Simulation summary

Li₄TaO₄F (space group C2/m) by HSE06 → theoretical bandgap energy 4.21 eV
rock-salt CsCl (space group Fm-3m) by r2SCAN → volume 43.0 Å³/atom; vs measured: volume = 43.24 Å³/atom (diffraction)
IrSbTe (space group P213) by r2SCAN → ΔE_f -0.48 eV per atom
SiBO3 (space group R-3c) by PBE → net magnetic moment μ 0.00 Bohr magnetons per atom
Li₃TlHg₂Te₄ (space group I4̄m2) by r2SCAN → ΔE_f -0.65 eV per atom
Lu₂C (space group R3̄m) by r2SCAN+rVV10 → net magnetic moment μ 0.06 Bohr magnetons per atom
Cs₄Tl₃Fe₂F₁₁ (space group I4/mmm) by r2SCAN+U → volume 20.6 Å³/atom
cubic CoO (space group Fm3̄m) by r2SCAN → maximum atomic magnetic moment μ_max 2.51 μ_B, magnetic polarization J 0.00 T; vs measured: ordered moment = 3.8 μB (NaCl type, for Co, extrapolated to 0 K)